Calculated properties

CsScMo2O8 (P-3m1), -0.5% uniaxial strain along [1-100]
functional: HSEsol
theoretical minimum vertical band gap: 5.077 eV

SrPbPBr, two-dimensional crystal
functional: PBEsol+D3
remark: doubtful
E$_{vac}$ − E$_{VBM}$: 6.09 eV

rhombohedral TiCu (R$\bar{3}$m, #166)
functional: EAM (force field)
remark: doubtful: it relaxed to a cell whose proportions differ from the given one's by over 8%
incompressibility: 90 GPa

Cr3Ge (Pm-3n), -3% uniaxial strain along [110]
functional: DFT-PBEsol
volumetric mass density: 8.290 g/cc
mean nearest-neighbor separation: 2.309 Å
shortest Ge–X distance (X in the first shell): 2.475 Å
distance from germanium to the furthest atom in its first coordination sphere: 2.540 Å
mean transverse strain ε$_{trans}$: 0.834 %
measured: unstrained Cr3Ge (cubic, Pm-3n): density = 7.68 g/cm³

HfNbO4 (C2/m)
functional: PBE0
theoretical minimum vertical band gap: 2.069 eV

monoclinic Y$_{4}$Bi$_{2}$NbSbS$_{14}$ (C2/m, #12)
functional: SevenNet-0 (machine-learned potential)
incompressibility: 64 GPa

YH3 (Fm-3m), +1.2% biaxial strain in the (001) plane
functional: DFT-r2SCAN
average volume per atom: 8.6 A^3/atom
measured: unstrained YH3 (P-3c1): volume = 9.57 Å³/atom (diffraction)

trigonal ordered Zn$_{0.5}$Cd$_{0.5}$Se$_{0.5}$Te$_{0.5}$ (P3m1, #156), (11$\bar{2}$0) plane strained biaxially by +1%
functional: Stillinger-Weber (force field)
average volume per atom: 28.3 A^3/atom

monoclinic HfWO$_{5}$ (Pm, #6)
functional: PET-OMat-S (machine-learned potential)
average volume per atom: 14.3 A^3/atom

cubic TiWCo$_{4}$ (F$\bar{4}$3m, #216), ε_[110] = -1%, uniaxial
functional: EAM (force field)
strain energy E$_{s}$: 0.871 meV per atom
uniaxial normal stress (compression negative): -2.170 GPa

rock-salt LaAs (Fm-3m), +0.5% uniaxial strain along [111]
functional: revPBE+D3(BJ)
remark: doubtful
density of states within about 0.2 eV of the Fermi energy: 0.114 states/eV per atom

orthorhombic La$_{2}$IrSn$_{4}$ (Amm2, #38), (010) plane strained biaxially by +1%
functional: DFT-PBEsol
average volume per atom: 26.3 A^3/atom

hexagonal ordered FeCuIn$_{0.5}$Al$_{0.5}$ (P$\bar{6}$m2, #187)
functional: DFT-PBEsol
DOS(E$_{F}$): 0.996 states/eV per atom
spin polarisation of the electronic states near the Fermi level: -64.57 %
maximum local spin moment: 2.370 μ_B

trigonal CaBe$_{2}$Sb$_{2}$ (P$\bar{3}$m1, #164)
functional: DFT-PBEsol
volumetric mass density: 4.633 g/cc
mean nearest-neighbor separation: 2.619 Å
unit cell dimension a: 4.160 Å
c-axis length: 7.215 Å
average Be-site bond length (4 nearest neighbors): 2.508 Å

hexagonal Ti$_{3}$Co$_{3}$GeSi$_{2}$ (P$\bar{6}$2m, #189), (0001) plane strained biaxially by -1.6%
functional: MACE-MPA-0 (machine-learned potential)
average volume per atom: 13.1 A^3/atom

hexagonal Ba$_{3}$SrTa$_{2}$O$_{9}$ (P6$_{3}$/mmc, #194), -2.4% equibiaxial strain in (10$\bar{1}$0), other strain components zero
functional: DFT-PBEsol
conduction-band effective mass: 1.20 m₀

orthorhombic KLaZr$_{2}$O$_{6}$ (Imm2, #44)
functional: SevenNet-l3i5 (machine-learned potential)
ΔE relative to Pmma: 23.83 meV per atom

cubic ZrScAuGa (F$\bar{4}$3m, #216)
functional: PET-OMat-S (machine-learned potential)
polycrystalline shear modulus in the Voigt-Reuss-Hill approximation: 18.26 GPa
Hill-averaged Young's modulus: 51.62 GPa
single-crystal elastic constant C11: 105.0 GPa
single-crystal elastic constant C12: 97.13 GPa
single-crystal elastic constant C44: 43.82 GPa
ν$_{VRH}$: 0.414

trigonal Ga$_{2}$AlAs$_{3}$ (P3m1, #156)
functional: MACE-MPA-0 (machine-learned potential)
lowest zone-center optical phonon frequency (negative if imaginary): 55.43 cm^-1

rhombohedral NiPt (R$\bar{3}$m, #166)
functional: MS2
magnetic moment: 0.56 Bohr magnetons per atom
measured: Ni0.5Pt0.5 (alloy, Fm-3m): saturation moment per atom = 0.22 μB (average moment per atom)

cubic ordered SrZr$_{0.5}$Ti$_{0.5}$O$_{3}$ (Fm$\bar{3}$m, #225), uniaxial ε_[111] = +3%, ε$_{⊥}$ = 0
functional: PET-OMat-S (machine-learned potential)
strain energy E$_{s}$: 9.454 meV per atom
uniaxial normal stress (compression negative): 7.322 GPa

SnSeS (P-3m1), on the lattice of MoSeS
functional: PBE+D3(BJ)
mean nearest-neighbor separation: 2.661 Å
average Sn-site bond length (6 nearest neighbors): 2.678 Å

tetragonal ordered Cd$_{0.2}$Zn$_{0.8}$S (I$\bar{4}$m2, #119), (110) plane strained biaxially by +3%
functional: DFT-PBE
hole effective mass (harmonic mean over directions): 0.347 m₀
strain energy E$_{s}$: 8.545 meV per atom
average in-plane stress (σ$_{xx}$ + σ$_{yy}$)/2 (tensile > 0): 2.181 GPa

cubic perovskite RbCoF$_{3}$
functional: DFT-PBEsol
remark: doubtful: the average over energy may be far from the value at the Fermi level itself, and can even change the other way
density of states within about 0.4 eV of the Fermi energy: 0.770 states/eV per atom